First-principles data

Formula; Space group; Case; experiment; Theory; Remark; Result
PbSnNF; -; free-standing 2D crystal, biaxial in-plane strain ε = -1.2%; -; PBEsol; -; electron affinity 5.07 eV
Mn₆InSnC₂; P4/mmm; -; -; LDA; -; energy of formation -0.04 eV per atom
Hf₄PtZn; C2/m; -; -; PBEsol; -; density of states within about 0.2 eV of the Fermi level 0.623 states/eV per atom
AgNiCuBi; P3m1; cell parameters taken from AgAuCuBi; -; PBEsol; doubtful; mean Fermi velocity 5.643 10⁵ m/s
CdMgSSe; P3m1; -; -; PBEsol; -; mean electron mass 0.15 electron masses
Hf3SnO8; P-4m2; -; -; HSE06@PBE; -; calculated band gap 4.17 eV
tetragonal potassium niobate; -; +1.5% isotropic strain within the (001) plane; -; LDA; -; strain normal to the (001) plane -1.044 %
Hf₇V; P6̄m2; +2% isotropic strain within the (0001) plane; -; PBEsol; doubtful; volume 21.2 Å³ per atom
calcium bromide chloride; P2/m; -1.2% isotropic strain within the (001) plane; -; HSE06; -; calculated band gap 6.23 eV
Hf₂ZrMoN₄; P3m1; pressurized to 10 GPa; -; MACE-MPA-0 (machine-learned potential); -; volume 11.4 Å³ per atom
cubic BTO; Pm3̄m; +1.5% isotropic strain within the (001) plane; unstrained BaTiO3 (Pm-3m): volume 12.86 Å³/atom (diffraction); rigid-ion Morse (force field); -; volume 13.0 Å³ per atom
palladium(II) selenide; P6₃/mmc; -; -; r2SCAN; -; lowest optical phonon at the zone centre (negative if imaginary) 84.53 cm⁻¹